With DFT (PBEsol), we obtain for a neutral Si vacancy (site 1 of 3) in Ge2Si3C5 in R3m (40-atom cell, from the pure elements) an E_form of 5.94 eV.
Calculations on ordered Cd0.75Hg0.25Te in P-43m with DFT (PBEsol) yield an ω_max(Γ) of the simulation cell of 159.3 1/cm and an alloy formation enthalpy from the F-43m parent compounds HgTe and CdTe of 3.735 meV/atom.
With DFT (PBEsol), we obtain for the (110) surface of L10 AuCu in P4/mmm (10.1 Å film) an electronic DOS in a window of about ±0.2 eV centered on the Fermi energy of 0.304 states/eV per atom.
Calculations on the point defect In_Ga× in InGaAlAs3 in P3m1 (24-atom cell, from the pure elements) with DFT (PBE) yield an E_form of 0.23 eV.
With DFT (PBEsol), we obtain for HgZnSeTe in P3m1 a Voigt–Reuss–Hill shear modulus of 18.17 GPa, a VRH-averaged elastic modulus E of 48.71 GPa, a C11 of 74.96 GPa, a C12 of 40.60 GPa, a C13 of 33.27 GPa and a C33 of 95.81 GPa.
With DFT (PBEsol), we obtain for cubic ZrAl3 an electronic DOS in a window of about ±0.4 eV centered on the Fermi energy of 0.437 states/eV per atom, an isotropically averaged Drude plasma energy of 6.704 eV, an orientationally averaged ρλ figure of merit of 9.523 10⁻¹⁶ Ω m² and a mixing energy relative to Zr and Al in the Fm-3m structure of -482.7 meV/atom.
Calculations on Nb3WS5Te3 in Cm with DFT-LDA (remark: doubtful: it includes the strain energy of another functional's geometry) yield an alloy formation enthalpy from the Cm parent compounds W4S5Te3 and Nb4S5Te3 of 3.435 meV/atom.
Calculations on the point defect Li_Ge in ordered Si0.75Ge0.25C in P-43m (1 in 4) with r2SCAN+rVV10 yield a net μ_spin per cell of 3 μB and a largest single-site spin moment (m_max) of 0.310 μB.
With DFT (PBE), we obtain for Au4N3Br2Cl in C2 a mean separation ⟨d⟩ between chlorine and its 2 closest neighbors of 2.497 Å and a mean separation ⟨d⟩ between bromine and its 2 closest neighbors of 2.598 Å.
Calculations on the point defect Se_Sb in LiCaSb in P4/nmm (under +1% of biaxial strain in the (001) plane (on the ordered crystal's own axes), 1 in 8) with PET-OMat-S+D3(BJ) (machine-learned potential) yield a ΔE_sub of -0.68 eV.
With DFT (PBEsol), we obtain for LiNbO3-type LiTaO3 a cell parameter a of 5.139 Å and a c lattice constant of 13.77 Å. Experiment gives it a = 5.15, c = 13.756 Å (298 K, powder XRD).
With r2SCAN meta-GGA, we obtain for the (100) facet of TiTaGe2Si2 in C2 (6.4 Å film) an electronic DOS in a window of about ±0.2 eV centered on the Fermi energy of 0.505 states/eV per atom.